Computed values

1. Li$_{6}$MgCl$_{8}$ in Fm-3m: DFT-LDA harmonic mean of the directional hole effective masses 1.092 m_0, modulus of rigidity (Hill average) 23.67 GPa, isotropic Young's modulus in the Voigt–Reuss–Hill (VRH) scheme 58.39 GPa, c$_{11}$ 66.81 GPa, c$_{12}$ 21.36 GPa
2. YAl$_{4}$N$_{5}$ in R-3m: PET-MAD-S 1.6 (machine-learned potential) volume 9.5 Å³/atom
3. beta-Si3N4 in P63/m, at 16 GPa: GGA-PBEsol (remark: without LO-TO splitting) maximum zone-center phonon frequency (no LO-TO splitting) 1112 cm^-1 [experiment: Si3N4 (P63/m) at ambient pressure: highest zone-centre phonon 1047 cm⁻¹ (Raman)]
4. ordered Ga$_{0.5}$In$_{0.5}$Bi in P3m1: DFT-LDA (remark: doubtful) density of states within about 0.2 eV of the Fermi energy 0.088 states/eV per atom
5. ZrF4 in Ccce, at 6 GPa: MACE-MPA-0+D3(BJ) (machine-learned potential) volume 11.7 Å³/atom [experiment: ZrF4 (P42/m) at ambient pressure: volume 12.04 Å³/atom (293 K, diffraction)]
6. Ga$_{2}$BiBr in P-6m2: optB88-vdW density of states within about 0.2 eV of the Fermi energy 0.257 states/eV per atom
7. Ba2LaNbO6 in C2/m, -1% biaxial strain in the (001) plane: GGA-PBE volume 16.3 Å³/atom [experiment: unstrained Ba2LaNbO6 (C2/m): volume 15.61 Å³/atom (300 K, diffraction)]
8. BaH2 in Fm-3m: PET-OMat-S (machine-learned potential) volume 21.3 Å³/atom [experiment: BaH2 (Pnma): volume 18.54 Å³/atom (diffraction)]
9. ordered WS$_{0.5}$Se$_{1.5}$, two-dimensional structure, +3% in-plane uniaxial strain perpendicular to the shortest lattice vector, other dimensions fixed: GGA-PBE (remark: doubtful) harmonic mean of the directional hole effective masses 0.422 m_0
10. HfZr$_{2}$S$_{6}$ in P-3m1, -3.6% (10-10) biaxial strain, out-of-plane dimension fixed: DFT-LDA avg. NN distance r$_{NN}$ 2.481 angstrom, smallest first-neighbour distance of hafnium 2.466 angstrom, distance from hafnium to the furthest atom in its first coordination sphere 2.700 angstrom
11. FeIrMn$_{2}$ in Fm-3m, -1% strain applied along the [001] axis: SevenNet-l3i5 (machine-learned potential) total energy per atom referenced to zero strain 0.672 meV atom⁻¹, uniaxial stress (tension positive) -1.667 GPa
12. TiSi$_{2}$C$_{3}$ in P3m1, at 20 GPa: GGA-PBEsol volume 9.7 Å³/atom